First-principles data

ε-Cu3Sn (Pmmn) (-1.2% equibiaxial strain in (010)) was studied in DFT-r2SCAN, where its calculated E_g equals 0.00 eV. Experimentally, unstrained Cu3Sn (Cmcm) has a band gap of 0 eV (metallic, no gap).
ordered Cd0.2Hg0.6Zn0.2Te (R3m) was studied in DFT-r2SCAN, where its calculated E_g equals 0.00 eV.
MgZn2S3 (I-4m2) was studied in evGW0@r2SCAN, where its calculated E_g equals 4.16 eV.
Hf3N (P6_322) was studied in HSE12s, where its calculated E_g equals 0.00 eV.
Within DFT-HSE06, SiB6 (Pm-3m) is found to have a calculated E_g of 0.48 eV. Experimentally, SiB6 (Pnnm) has a band gap of 0.5 eV (approximate).
ZrNbMoN3 (P-3m1) was studied in r2SCAN+rVV10, where its calculated E_g equals 0.00 eV.
Ir2Mg3 (P-3m1) was studied in BEEF-vdW, where its calculated E_g equals 0.00 eV.
ordered RaBa1.5Sr0.5Se3 (Cm) was studied in DFT-HSE06, where its calculated E_g equals 2.91 eV.
Within HISS, NbWSi (Pnma) is found to have a calculated E_g of 0.00 eV.
Within OFR2, Ca2AgCd (Fm-3m) is found to have a calculated E_g of 0.00 eV.
Within PBEsol+DMFT, Ni2PtPd (P4/mmm) is found to have a calculated E_g of 0.00 eV.
ordered SbSeBr0.25Cl0.75 (P3m1) (ε_[1-100] = -3.6%, uniaxial) was studied in evGW@r2SCAN, where its calculated E_g equals 1.70 eV.
ordered CaAuAs0.5P0.5 (P3m1) was studied in OFR2 (remark: doubtful), where its calculated E_g equals 0.00 eV.
CdInPSe (R3m) was studied in DFT-HSE06, where its calculated E_g equals 1.34 eV.
BeZnPbTe3 (Cc) was studied in DFT-HSE06, where its calculated E_g equals 1.58 eV.
Within r2SCAN+rVV10, ZrGeO4 (I4_1/amd) (+0.5% equibiaxial strain in (001)) is found to have a calculated E_g of 5.08 eV.